First-principles data

When Mo$_{4}$C$_{3}$ (space group Cmmm, orthorhombic) is calculated with DFT (PBEsol), the E$_{form}$ is -0.09 eV/atom.
When Cu$_{2}$Ge$_{4}$SbAs$_{5}$ (space group Cm, monoclinic) is calculated with DFT (r2SCAN), the E$_{form}$ is -0.02 eV/atom.
When ordered LiCl$_{0.5}$Br$_{0.5}$ (space group R$\bar{3}$m, rhombohedral) is calculated with hybrid DFT (HSE06), the cell length a is 3.748 Å, the unit cell dimension c is 18.34 Å, the density is 2.885 g cm⁻³ and the mean distance to the closest neighbouring atom is 2.627 Å.
We ran DFT (PBEsol) on Zn3CdAs8 (space group P-3m1) (remark: doubtful) and found that its density of states within about 0.4 eV of the Fermi energy is 0.391 states/eV per atom.
When Cu3Au-type VIr$_{3}$ is calculated with optB88-vdW, the frequency of the lowest Γ-point optical mode (negative values denote imaginary frequencies) is 112.5 cm^-1.
We ran DFT (r2SCAN) on Sr2PtAu3 (space group R-3m) and found that its density of states within about 0.2 eV of the Fermi energy is 0.477 states/eV per atom.
When Hf$_{2}$PtS$_{4}$Se$_{2}$ (space group C2/m, monoclinic) is calculated with DFT (PBEsol) (remark: doubtful), the CBM effective mass is 0.37 m_e.
In experiments on CaAu2 (Imma), the volume is 21.88 Å³/atom (diffraction). When CaAu$_{2}$ (space group Imma, orthorhombic) is calculated with DFT (PBEsol), the mean atomic volume is 21.7 Å^3/atom.
When Sc$_{2}$ZrCu$_{3}$ (space group P4/mmm, tetragonal) is calculated with DFT (PBEsol), the frequency of the lowest Γ-point optical mode (negative values denote imaginary frequencies) is 86.76 cm^-1.
When CdZnSeTe (space group Pmm2, orthorhombic) is calculated with DFT (PBEsol) (remark: without LO-TO splitting), the maximum zone-center phonon frequency (no LO-TO splitting) is 184 cm^-1.
We ran DFT (r2SCAN) on Ag$_{2}$CdGeTe$_{2}$Se$_{2}$ (space group C2, monoclinic) (ε$_{biax}$ = +1.5% in the (100) plane) and found that its calculated min. direct gap is 0.223 eV.
When rock-salt TiC (space group Fm$\bar{3}$m, cubic) ([001] axis strained uniaxially by -0.75%) is calculated with DFT (PBEsol), the density of states within about 0.2 eV of the Fermi energy is 0.148 states/eV per atom, the intraband plasma frequency ω$_{p}$ (isotropic average) is 3.597 eV, the intraband plasma frequency ω$_{p}$ (E ∥ ab) is 3.607 eV, the unscreened plasma frequency along c is 3.577 eV, the (ρλ)_avg over directions is 23.64 10⁻¹⁶ Ω m² and the basal-plane ρλ is 23.23 10⁻¹⁶ Ω m².
When AuNCO (space group Cmcm, orthorhombic) is calculated with HSE06+D3(BJ) (remark: without LO-TO splitting), the maximum zone-center phonon frequency (no LO-TO splitting) is 2254 cm^-1.
We ran hybrid DFT (HSE06) on BaSrZnAl (space group R3m, rhombohedral) and found that its calculated bandgap is 0.00 eV.
When SrMgSe2 (space group R3m) is calculated with PET-MAD-S 1.6 (machine-learned potential) (remark: without LO-TO splitting), the maximum zone-center phonon frequency (no LO-TO splitting) is 278 cm^-1.
When ordered In$_{0.4}$Ga$_{0.6}$N (space group I$\bar{4}$m2, tetragonal) is calculated with DFT (r2SCAN) (remark: doubtful), the m$_{h}$* (harmonic average over directions) is 0.253 m_e.
In the lab, CdTe (F-43m) shows an electronic permittivity of 7.18 (zincblende), a thermal conductivity of 0.0628 W/(cm K), or 6.28 W/(m K) (zincblende, approximate) and a refractive index of 2.69 (single crystal, typical value). When CdTe is calculated with DFT (PBEsol) (remark: doubtful), the average high-frequency dielectric constant is 9.054, the mean phonon thermal conductivity κ$_{ph}$ at a temperature of 300 K is 6.404 W/m-K, the orientation-averaged phonon thermal conductivity at 300 K for isotopically pure material is 6.559 W/m-K and the direction-averaged n(0) is 3.009.
We ran DFT (PBEsol) on Li$_{2}$GeSe$_{3}$ (space group Cc, monoclinic) and found that its frequency of the lowest Γ-point optical mode (negative values denote imaginary frequencies) is 45.56 cm^-1.
In experiments on Si2N2O (Cmc21), a = 8.871, b = 5.491, c = 4.85 Å (diffraction, on the paper's own axes) and the density is 2.81 g/cm³ (orthorhombic, theoretical (full) density). We ran DFT (r2SCAN) on sinoite (Si$_{2}$N$_{2}$O) and found that its cell length a is 8.885 Å, its cell parameter along the b axis is 5.501 Å, its unit cell dimension c is 4.856 Å, its density is 2.804 g cm⁻³, its mean distance to the closest neighbouring atom is 1.663 Å and its mean separation ⟨d⟩ between silicon and its 4 closest neighbors is 1.700 Å.
We ran r2SCAN+SOC on LaTiPt$_{2}$Ga (space group I$\bar{4}$m2, tetragonal) and found that its mean atomic volume is 19.9 Å^3/atom.
Experimentally, unstrained SiO2 (P42/mnm) has an optical gap of 8.75 eV (single crystal, 290 K, optical absorption threshold). When orthorhombic tridymite (SiO2) (space group C2221) (+1% biaxial strain in the (001) plane, other dimensions held) is calculated with DFT (LDA), the calculated min. direct gap is 5.864 eV.
When Sn$_{2}$Ge$_{4}$Se$_{2}$TeS$_{3}$ (space group Cm, monoclinic) is calculated with DFT (PBEsol), the mean separation ⟨d⟩ between tellurium and its 3 closest neighbors is 2.856 Å and the mean separation ⟨d⟩ between sulfur and its 3 closest neighbors is 2.593 Å.
When Cu₂InMnSe₄ (space group I4̄2m) is calculated with DFT (PBEsol), the frequency of the lowest Γ-point optical mode (negative values denote imaginary frequencies) is 57.37 cm^-1.
We ran hybrid DFT (HSE06) on KInO$_{2}$ (space group P6$_{3}$/mmc, hexagonal) (ε$_{biax}$ = +1% in the (11$\bar{2}$0) plane) and found that its mean atomic volume is 14.7 Å^3/atom.